DFT results

[rev-vdW-DF2] Cu2GaAlSe4 [Aem2] (remark: doubtful: it includes the strain energy of another functional's geometry): formation enthalpy = -0.5 eV per atom
[SevenNet-0 (machine-learned potential)] Pt2NbLi [P4/mmm, no. 123], (001) plane strained biaxially by +1%: V/N = 16 Å³ per atom
[DFT-LDA] pyrite-type MgSe2: electron band mass = 0.58 mₑ
[DFT (PBEsol)] D019 AlTi3: V/N = 16 Å³ per atom [experimental value: volume = 16.72 Å³/atom (300 K, diffraction)]